Simulation summary

Experimentally, Bi3S3O2 (I4/mmm) has a volume of 20.31 Å³/atom (diffraction).
Q: What does r²SCAN+D3(BJ) give for Bi3S3O2 [I4/mmm, no. 139]?
A: The mean atomic volume is 20.5 Å³ per atom.

Q: What does r²SCAN give for Ni3PdInBi [P-6m2, no. 187]?
A: The mean atomic volume is 15.5 Å³ per atom.